DFT results

Li₂CdSiTe₄ (space group I-4) by r²SCAN => directional harmonic mean hole mass ⟨1/mh*⟩⁻¹ 0.452 m_0
PbSnP₂ (space group R3m) by PBE+D3(BJ) => directional harmonic mean hole mass ⟨1/mh*⟩⁻¹ 0.408 m_0
ordered CdS₀.₅Se₀.₅ (space group P3m1) by GGA-PBEsol => directional harmonic mean hole mass ⟨1/mh*⟩⁻¹ 0.264 m_0
Mg2CdO3 (space group C2/m), -1.5% biaxial strain in the (100) plane by GGA-PBEsol => directional harmonic mean hole mass ⟨1/mh*⟩⁻¹ 1.314 m_0, energy relative to the unstrained structure 4.485 meV per atom, mean in-plane stress σ∥ (positive = tensile) -4.436 GPa
ZnGeO₂ (space group P4mm), cell parameters taken from SnGeO₂ by DFT-LDA (remark: doubtful) => directional harmonic mean hole mass ⟨1/mh*⟩⁻¹ 0.944 m_0
YTaBr₇Cl (space group P1), -1.2% (100) biaxial strain by optB88-vdW (remark: doubtful) => directional harmonic mean hole mass ⟨1/mh*⟩⁻¹ 2.030 m_0
NaLaGe₂O₆ (space group I-42m), cell parameters taken from NaLaSn₂O₆ by r²SCAN (remark: doubtful) => directional harmonic mean hole mass ⟨1/mh*⟩⁻¹ 1.474 m_0
ordered AlP₀.₇₅As₀.₂₅ (space group I-42m), +0.5% (001) biaxial strain by rSCAN => directional harmonic mean hole mass ⟨1/mh*⟩⁻¹ 0.390 m_0, energy relative to the unstrained structure 0.419 meV per atom, mean in-plane stress σ∥ (positive = tensile) 0.664 GPa
Ni₃TeO₆ (space group R3), -3% (0001) biaxial strain by r²SCAN => directional harmonic mean hole mass ⟨1/mh*⟩⁻¹ 3.523 m_0, largest atomic spin magnetic moment 1.651 Bohr magnetons, energy relative to the unstrained structure 20.92 meV per atom, mean in-plane stress σ∥ (positive = tensile) -10.79 GPa; vs observed: Ni3TeO6 (R3): ordered moment = 1.93 μB (for Ni, taken as equal on the three Ni sites, at 1.5 K, by neutron diffraction, on a powder)
ZrMo₂O₈ (space group C2/c), -3% (010) biaxial strain by GGA-PBE => directional harmonic mean hole mass ⟨1/mh*⟩⁻¹ 1.886 m_0, mean in-plane stress σ∥ (positive = tensile) -3.997 GPa
AlB₃N₃As (space group Imm2) by DFT-LDA => directional harmonic mean hole mass ⟨1/mh*⟩⁻¹ 0.529 m_0
Pb₃Ge₅S₃Se₅, nanosheet, cell parameters taken from Sn₃Ge₅S₃Se₅ by optB88-vdW => directional harmonic mean hole mass ⟨1/mh*⟩⁻¹ 0.319 m_0
Mg₄PdO₆ (space group R-3c) by GGA-PBE => directional harmonic mean hole mass ⟨1/mh*⟩⁻¹ 2.966 m_0
BaSrZrTiO6 (space group Pmm2) by PBE+U (remark: doubtful) => directional harmonic mean hole mass ⟨1/mh*⟩⁻¹ 1.403 m_0
CdSnO₂ (space group P4/nmm), at 1 gigapascals by DFT-LDA => directional harmonic mean hole mass ⟨1/mh*⟩⁻¹ 0.648 m_0
ZnSnO₃ (space group R32), at 5 gigapascals by GGA-PBEsol => directional harmonic mean hole mass ⟨1/mh*⟩⁻¹ 1.562 m_0
BaPbTi₂O₆ (space group Pmm2), +4.5% shear deformation between [001] and [010] by PW91 (remark: doubtful) => directional harmonic mean hole mass ⟨1/mh*⟩⁻¹ 1.058 m_0
MgB₂ZrO₆ (space group R-3) by DFT-LDA => directional harmonic mean hole mass ⟨1/mh*⟩⁻¹ 1.970 m_0
Al7As4Sb3 (space group R3m), +1% biaxial strain in the (0001) plane, other dimensions held by GGA-PBE => directional harmonic mean hole mass ⟨1/mh*⟩⁻¹ 0.229 m_0, energy relative to the unstrained structure 2.247 meV per atom, mean in-plane stress σ∥ (positive = tensile) 1.366 GPa
In₆Se₅S, nanosheet, +2% uniaxial strain along the shortest lattice vector by PBE+D3(BJ) => directional harmonic mean hole mass ⟨1/mh*⟩⁻¹ 7.688 m_0
GaTe, nanosheet, in-plane εxx = εyy = -0.75% by PBE+D3(BJ) => directional harmonic mean hole mass ⟨1/mh*⟩⁻¹ 2.554 m_0, energy relative to the unstrained structure 0.975 meV per atom, average in-plane stress (tensile positive) -0.573 N/m
RbKAu6S4 (space group Cm) by GGA-PBE => directional harmonic mean hole mass ⟨1/mh*⟩⁻¹ 1.474 m_0
RbOH (space group Cmcm), +2% biaxial strain parallel to (001), zero out-of-plane strain by GGA-PBE (remark: doubtful) => directional harmonic mean hole mass ⟨1/mh*⟩⁻¹ 2.179 m_0
pyrargyrite (Ag₃SbS₃) (space group R3c), at 1.5 gigapascals by GGA-PBE => directional harmonic mean hole mass ⟨1/mh*⟩⁻¹ 0.477 m_0